DFT results

crystal, symmetry, case, functional, calculated band gap [eV], observed
Rh3Si, I4/mcm, "(101) surface, 6.5 Å film", r2SCAN+SOC, 0.00, -
Hf3Si (111) surface, Pm-3m, 12.2 Å film, DFT (LDA), 0.00, -
hafnium diantimonide (101) surface, I4/mcm, 11.3 Å film, optPBE-vdW, 0.00, -
AgMgSr6, I4/mmm, -, DFT (PBEsol), 0.00, -
La2NiN2, Fmmm, -, DFT (r2SCAN), 0.00, -
OsHBr6, C2/m, -, rev-vdW-DF2, 0.00, -
Sn3Se2S4, P-1, "two-dimensional (2D) nanosheet, 1 layer", HSE06@PBE, 2.05, -
1T-PdSe2, P-3m1, -, DFT (PBEsol), 0.00, "PdSe2 (layered pentagonal, Pbca): band gap = 0.5 eV (optical transmission and reflection)"
V4SbSe8, F-43m, "(001) surface, 15.3 Å film", optPBE-vdW, 0.00, -
hexagonal gadolinium oxysulphide (11-20) surface, P-3m1, 5.7 Å film, HSE03, 2.65, "bulk Gd2O2S (P-3m1): optical gap = 4.6 eV (roughly, at an unstated temperature)"
TlVF2, R-3m, -, r2SCAN+D3(BJ)-ATM, 0.00, -
ferrous niobate (001) surface, C2/m, 17.9 Å film, HISS, 4.19, "bulk FeNb2O6 (columbite, Pbcn): band gap = 2.08 eV (Fe2+ to Nb5+ charge transfer)"
Bi2GeO5, Cmc21, -, evGW@r2SCAN, 4.02, "Bi2GeO5 (orthorhombic, Cmc21): optical gap = 3.35 eV (powder, nanostructure, from absorption edge near 370 nm, nanosheet microflowers, UV-vis diffuse reflectance)"
Sn2CaRb2Se4 (010) surface, C2/m, 8.3 Å film, hybrid DFT (HSE06), 1.80, -
PdN2O6, P21/c, "two-dimensional (2D) nanosheet, 2 layers", hybrid DFT (HSE06), 3.58, -
B2NP, R3m, -, OFR2, 0.37, -
layered perovskite SRO214, -, -, hybrid DFT (HSE06), 0.00, -
SnCoY (100) surface, Pnma, 7.2 Å film, HISS+SOC, 0.00, -
TlY2CsSe4 (11-20) surface, P-6m2, 6.2 Å film, HSEsol, 2.29, -
BaSI, C2/m, "(010) surface, 9.5 Å film", DFT (r2SCAN), 1.77, -
Al4NiSc2Si2, -, "thin (001)-oriented layer, about 9 Å thick (on the ordered crystal's own axes), with Hf for the outermost Sc", hybrid DFT (HSE06), 0.00, -
Sr6Te2SeI6, C2/m, -, PBEsol+D3(BJ), 2.79, -
CdZn2S2Se, P63mc, "(10-10) surface, 6.8 Å film", HSEsol, 2.74, -
InBiSb2Se6, Cm, "two-dimensional (2D) nanosheet, 2 layers", HSEsol, 0.96, -